Calculated properties

Task: estimate the r2SCAN result for Mg₄Pd₅Cu (space group P4/mmm).
Answer: lattice parameter along the a axis 3.171 Å, lattice parameter c 15.04 Å, calculated density 7.607 g/cm^3, avg. NN distance rNN 2.687 Å and minimum distance between any two atoms 2.635 Å

Q: What does r2SCAN give for CaIr₂Zn₄ (space group I4/mmm)?
A: The lattice parameter along the a axis is 6.339 Å, the lattice parameter c is 5.439 Å, the calculated density is 10.42 g/cm^3, the avg. NN distance rNN is 2.564 Å and the minimum distance between any two atoms is 2.469 Å.

Q: What does r2SCAN give for a Tl substitutional on In (TlIn) in MgRh₃In₂ (space group P4/mmm) (1 in 8)?
A: The lattice parameter along the a axis is 3.187 Å, the lattice parameter c is 9.464 Å, the doped-site bond distance d_avg, averaged over the 14 nearest neighbours is 2.956 Å and the relative change in volume per atom is 0.572 %.

Q: What does HSE06 give for YScO3 (space group Pnma)?
A: The lattice parameter along the a axis is 5.693 Å, the b is 7.917 Å and the lattice parameter c is 5.412 Å.

Q: What does r2SCAN give for a Cd substitutional on Ti (CdTi) in L12 TiPt₃ (1 in 8)?
A: The lattice parameter along the a axis is 3.929 Å, the doped-site bond distance d_avg, averaged over the 12 nearest neighbours is 2.841 Å and the relative change in volume per atom is 0.652 %.

Task: estimate the r2SCAN result for SrRu₂O₆ (space group P-31m).
Answer: lattice parameter along the a axis 5.257 Å and lattice parameter c 5.114 Å
In experiments on it, a = 5.204, c = 5.234 Å (295 K, X-ray powder diffraction).

Q: What does HSE06 give for Ti substituting for V in MnBiVO5 (space group P1) (1 in 4)?
A: The lattice parameter along the a axis is 5.327 Å, the b is 7.051 Å, the lattice parameter c is 7.055 Å, the doped-site bond distance d_avg, averaged over the 4 nearest neighbours is 1.810 Å and the relative change in volume per atom is -0.035 %.

Q: What does HSE06 give for FrY₂F₇ (space group Cmmm)?
A: The lattice parameter along the a axis is 7.023 Å, the b is 11.72 Å and the lattice parameter c is 4.407 Å.

Task: estimate the r2SCAN result for Ag substituting for Pt in Sr2CaPt6PdB2 (space group C2/m) (1 in 18).
Answer: lattice parameter along the a axis 9.629 Å, b 5.557 Å, lattice parameter c 8.382 Å, doped-site bond distance d_avg, averaged over the 2 nearest neighbours 2.397 Å and relative change in volume per atom 0.689 %

Task: estimate the r2SCAN result for MgInGaO₄ (space group Imma).
Answer: lattice parameter along the a axis 6.032 Å, b 6.147 Å and lattice parameter c 8.548 Å

Task: estimate the PBEsol result for In substituting for Hg (site 2 of 2) in CdHg4Te5 (space group I-4m2) (25% In).
Answer: lattice parameter along the a axis 4.689 Å, doped-site bond distance d_avg, averaged over the 4 nearest neighbours 2.874 Å and relative change in volume per atom 3.223 %

Q: What does r2SCAN give for a substitutional N impurity (NGe) in 2H-Ge (1 in 48)?
A: The lattice parameter along the a axis is 3.965 Å, the lattice parameter c is 6.559 Å, the doped-site bond distance d_avg, averaged over the 4 nearest neighbours is 2.122 Å and the relative change in volume per atom is -2.006 %.

Task: estimate the r2SCAN result for Sb substituting for Te in Y2Se2Te (space group Immm) (1 in 7).
Answer: lattice parameter along the a axis 4.252 Å, b 5.646 Å, lattice parameter c 13.43 Å, doped-site bond distance d_avg, averaged over the 4 nearest neighbours 3.107 Å and relative change in volume per atom 0.028 %

Q: What does r2SCAN give for a Zr substitutional on Pd (ZrPd) in cubic PdSe₂ (1 in 8)?
A: The lattice parameter along the a axis is 6.281 Å, the doped-site bond distance d_avg, averaged over the 6 nearest neighbours is 2.697 Å and the relative change in volume per atom is 2.120 %.

Q: What does r2SCAN give for In₂AlF₆ (space group C2/m)?
A: The lattice parameter along the a axis is 7.868 Å, the b is 7.183 Å, the lattice parameter c is 4.757 Å, the calculated density is 4.964 g/cm^3, the avg. NN distance rNN is 1.872 Å and the mean separation ⟨d⟩ between aluminum and its 6 closest neighbors is 1.803 Å.

Task: estimate the r2SCAN result for Sr₃MgIn (space group Cmcm).
Answer: lattice parameter along the a axis 5.846 Å, b 22.71 Å, lattice parameter c 5.844 Å, calculated density 3.441 g/cm^3, avg. NN distance rNN 3.536 Å and minimum distance between any two atoms 3.531 Å